crystal & space group & system & method & remark & result & experiment \\
\hline
InAlP$_{2}$ & No. 115 & - & DFT-HSE06 & - & calculated E$_{g}$ (direct) 2.347 eV & In0.5Al0.5P (zincblende random alloy, F-43m): smallest direct gap 2.6 eV (film, low-temperature optical absorption) \\
strontium hafnium oxide (SrHfO$_{3}$) & No. 74 & - & DFT-PBEsol & doubtful & directionally averaged hole effective mass (harmonic mean) 2.246 m0 & - \\
Ga$_{2}$AlP$_{3}$ & No. 9 & +1.5% uniaxial strain along [001] & GFN1-xTB (tight binding) & - & average volume per atom 22.3 A^3/atom & - \\
CdCoO3 & P4/mmm & - & DFT-PBE & - & net magnetic moment μ 0.47 μB/atom & - \\